compound; symmetry; method; result; experiment
Ag1 Te2 Tl1; I-4m2; PBE+SOC; "density of states within about 0.2 eV of the Fermi level 0.372 states/eV per atom; mean Fermi velocity 7.784 10⁵ m/s"; -
AlGa3O6; R3; DFT (PBE); theoretical smallest direct gap 3.165 eV; Al0.5Ga1.5O3 (alloy, monoclinic beta, C2/m): band gap 5.15 eV (film, XPS energy loss onset)